Calculated properties

| Compound | Space group | Case | Theory | Calculated band gap [eV] | observed |
|---|---|---|---|---|---|
| antifluorite lithia | - | (111)-oriented surface, 10.6 Å film | HSE06@PBE | 4.3 | bulk Li2O (Fm-3m): band gap 8.0 eV |
| intermetallic MoPb2 | P6222 | - | PW91 | 0.0 | - |
| Al3As2Bi | I-4m2 | - | HSEsol | 1.2 | - |
| D022 Pd3Nb | I4/mmm | (100)-oriented surface, 5.8 Å film | DFT-PBEsol | 0.0 | - |
| ordered GeSe0.75S0.25 | R3m | - | GLLB-SC | 0.4 | GeSe0.75S0.25 (alloy, Pnma): band gap 1.27 eV (nanostructure, diffuse reflectance) |
| 4H-tin(IV) sulfide | - | 2D form, 1 layer | HSE06@PBE | 2.4 | bulk SnS2 (4-layer polytype, P63mc): band gap 2.22 eV (optical absorption) |
| zinc blende aluminium phosphide | - | - | LDA (VWN) | 1.5 | band gap 2.49 eV |
| Al2O3 | - | (100) film, about 12 Å thick, with In for the outermost Al | HSE06@PBE | 4.8 | - |
| strontium copper antimonide (SrCu2Sb2) | P4/nmm | (100)-oriented surface, 9.0 Å film | PBEsol+D3(BJ) | 0.0 | bulk SrCu2Sb2 (P4/nmm): band gap 0 eV (a metal, no gap) |
| rubidium aluminum hafnium oxide (RbAlHf2O6) | P4/mmm | - | HSE06@PBE | 4.0 | - |
| ordered Zr0.5Ti0.5Si | Pmc21 | (010)-oriented surface, 5.1 Å film | DFT-PBE | 0.0 | - |
| LaOI (lanthanum oxyiodide) | P4/nmm | - | HSE06@PBE | 5.2 | optical gap 4.82 eV (powder, diffuse reflectance edge) |